Computed values

[r²SCAN] orthorhombic PtSeO₄ (Cmcm), same cell size and shape as NiSeO₄: mean nearest-neighbor separation = 1.856 angstrom, mean Pt-site bond distance (CN = 6) = 1.980 angstrom
[GGA-PBEsol] orthorhombic AlTi₅ZrAs₂ (Amm2): near-Fermi-level density of states (DOS, window half-width ≈ 0.2 eV) = 0.450 states/eV per atom
[r²SCAN] Hf3NiP (Cmcm): volume = 18 Å³/atom
[r²SCAN] InAu2Bi (Pmma): near-Fermi-level density of states (DOS, window half-width ≈ 0.4 eV) = 0.377 states/eV per atom, energy per atom referenced to the Pmmn atomic arrangement = 27.43 meV per atom
[optPBE-vdW] CuCl2 (P21/c): volume = 22 Å³/atom [measured: CuCl2 (C2/m): volume 21.92 Å³/atom (diffraction)]
[r²SCAN] tetragonal GaPd₂ (I4/mcm): K0 = 155 GPa
[r²SCAN] rhombohedral CrZnF₆ (R3̄): magnetic moment = 0.2 Bohr magnetons per atom
[HSE] SrCdYTaO6 (F-43m): calculated VBM–CBM gap = 3.6 eV
[BEEF-vdW] monoclinic PdRhLa₂B₂N₂ (C2) (remark: doubtful: it includes the strain energy of another functional's geometry): formation energy = -1.1 eV per atom
[LDA] hexagonal GaAuZr (P6̄m2): near-Fermi-level density of states (DOS, window half-width ≈ 0.4 eV) = 0.444 states/eV per atom
[r2SCAN+D3(BJ)] C8H2Cl4O4 (C2/m): volume = 14 Å³/atom
[v2-sregTM] Zn3Hg2S4Se (I-4m2): hole effective mass mh* harmonically averaged over directions = 0.252 m_0
[HSE] orthorhombic AlSbO₄ (Cmcm): D_calc = 5.069 g cm⁻³, mean nearest-neighbor separation = 1.861 angstrom, a-axis length = 5.410 angstrom, b-axis lattice constant = 8.645 angstrom, length of lattice vector c = 5.961 angstrom, mean Sb-site bond distance (CN = 4) = 1.884 angstrom
[HSEsol] rhombohedral SbP₃ (R3): calculated minimum direct band gap = 1.410 eV, median energy of optical transitions = 2.941 eV
[HSE06+D3(BJ)] triclinic C₁₄H₁₄N₄O₆ (P1̄), under 3 GPa (remark: doubtful): electron band mass = 2.97 m_0
[PET-OMat-S (machine-learned potential)] zinc-blende CdS, ε_[110] = +1%, uniaxial: strain-induced change in total energy = 0.444 meV per atom, applied uniaxial stress (σ > 0 for tension) = 0.524 GPa